cubic IrPdCuAl (space group F4̄3m) by PET-OMat-S (machine-learned potential) → mean atomic volume 14 Å^3/atom
trigonal TiVCSi (space group P3̄m1) by optB88-vdW → mean atomic volume 12 Å^3/atom
orthorhombic Ag₂Al (space group Cmcm) by HSE06 hybrid DFT → mean atomic volume 17 Å^3/atom
rhombohedral BaCN₂ (barium carbodiimide) (space group R3̄m), under biaxial strain of -1% in the (0001) plane by r2SCAN meta-GGA → mean atomic volume 20 Å^3/atom
orthorhombic FePd₂Cu (space group Fmmm) by r2SCAN meta-GGA → mean atomic volume 13 Å^3/atom
orthorhombic ordered Ba₀.₂₅Sr₀.₇₅O (space group Cmmm) by rigid-ion Morse (force field) → mean atomic volume 18 Å^3/atom
rhombohedral NaSbN₂ (space group R3̄m) by DFT (PBEsol) → mean atomic volume 13 Å^3/atom
ZrRhPdAg (space group Pmmm) by DFT (PBEsol) → mean atomic volume 16 Å^3/atom
monoclinic ScGaAu₂O₆ (space group P2/m) by DFT (PBEsol) → mean atomic volume 12 Å^3/atom
monoclinic Y₂SSe₂ (space group C2/m) by PET-MAD-S 1.6 (machine-learned potential) → mean atomic volume 28 Å^3/atom
HfTiN2O (space group I4mm), -0.8% biaxial strain in the (110) plane by PET-OMAD-S (machine-learned potential) → mean atomic volume 15 Å^3/atom
CsZnAs (space group P63/mmc) by r2SCAN meta-GGA → mean atomic volume 31 Å^3/atom
hexagonal In₂Ni₂Te (space group P6̄m2) by PET-OMat-S (machine-learned potential) → mean atomic volume 21 Å^3/atom
trigonal InGa₃N₃Sb (space group P3m1) by HSE06 hybrid DFT → mean atomic volume 16 Å^3/atom
SrRhGe3 (space group I4mm) by r2SCAN meta-GGA → mean atomic volume 20 Å^3/atom
hexagonal Sc₄Al₃ (space group P6/mmm) by optB88-vdW → mean atomic volume 20 Å^3/atom
cubic BeZn₃S₄ (space group P4̄3m) by r2SCAN+D3(BJ)-ATM → mean atomic volume 18 Å^3/atom
PdRh2Zn (space group I-4m2) by HSE06 hybrid DFT → mean atomic volume 14 Å^3/atom
epsilon-Bi2O3 (space group Pccn), -3% biaxial strain in the (100) plane by HSE06 hybrid DFT → mean atomic volume 19 Å^3/atom; vs experiment: unstrained Bi2O3 (Pccn): volume = 17.62 Å³/atom (293 K, diffraction)
NiAs-type MgSe (space group P63/mmc), -1.5% biaxial strain in the (0001) plane by HSE12 → mean atomic volume 20 Å^3/atom
trigonal MoSi₅C₆ (space group P3m1) by PET-MAD-S 1.6 (machine-learned potential) → mean atomic volume 11 Å^3/atom
monoclinic Ba₂Ag₅LaSe₅S (space group Cm), under biaxial strain of -1% in the (010) plane by r2SCAN meta-GGA → mean atomic volume 26 Å^3/atom
trigonal GaAlBAs₃ (space group P3m1), under biaxial strain of -1.5% in the (0001) plane by DFT (PBEsol) → mean atomic volume 19 Å^3/atom
cubic BaHg (space group Pm3̄m) by DFT-LDA → mean atomic volume 33 Å^3/atom
hexagonal LiBaP (space group P6̄m2) by r2SCAN meta-GGA → mean atomic volume 25 Å^3/atom
tetragonal ordered Cs₀.₅Rb₀.₅LiS (space group P4mm) by r2SCAN meta-GGA → mean atomic volume 25 Å^3/atom
hexagonal ScNiSi (space group P6̄2m) by r2SCAN+rVV10 → mean atomic volume 14 Å^3/atom; vs experiment: ScNiSi (Pnma): volume = 14.81 Å³/atom (diffraction)
cubic Ca₃GaO (space group Pm3̄m), under biaxial strain of +0.8% in the (001) plane by r2SCAN+rVV10 (remark: doubtful: the k-mesh, or the interpolation on it, may be too coarse) → mean atomic volume 22 Å^3/atom
orthorhombic TiAgZnIn (space group Cmm2) by MACE-MPA-0 (machine-learned potential) → mean atomic volume 18 Å^3/atom
monoclinic Ir₂SbAsSe₂ (space group P2₁), under uniaxial strain of -0.75% in the [001] direction by PET-OMAD-S (machine-learned potential) → mean atomic volume 19 Å^3/atom
monoclinic ordered Cd₀.₅Hg₀.₅Se₀.₅S₀.₅ (space group Cc) by DFT (PBEsol) → mean atomic volume 27 Å^3/atom
cubic IrCo₇ (space group Fm3̄m) by HSE06 hybrid DFT → mean atomic volume 12 Å^3/atom